| Crystal | Space group | Case | Functional | Volume [Å³ per atom] | experimental value |
|---|---|---|---|---|---|
| Cu4LiI5 | #166 | - | PBEsol | 22.6 | - |
| ZrTaW2Ge2 | #99 | - | HSE06 | 16.9 | - |
| ordered CaAuP0.5Sb0.5 | #156 | at 1 GPa | r²SCAN | 22.9 | - |
| In5N4P | #160 | -0.75% axial strain in the [0001] direction | GFN1-xTB (tight binding) | 19.0 | - |
| Li2SnI6 | #148 | - | LDA | 31.2 | - |
| RbSiH3 | #11 | - | PBEsol | 16.9 | - |
| Pb2HgSnSe4 | P2/m | - | rVV10 | 28.7 | - |
| ordered Cs1.5Rb0.5AgP | #6 | - | PBEsol+D3(BJ) | 30.2 | - |
| PbZn4S4Te | #160 | - | MACE-MPA-0 (machine-learned potential) | 24.6 | - |
| NbWTe4 | #8 | - | LDA | 24.9 | - |
| β-ErH2 | #225 | +2% biaxial strain parallel to (110) | PBEsol | 11.7 | unstrained ErH2 (Fm-3m): volume = 11.20 Å³/atom (diffraction) |
| ZnGeO3 | #38 | - | r²SCAN | 14.2 | - |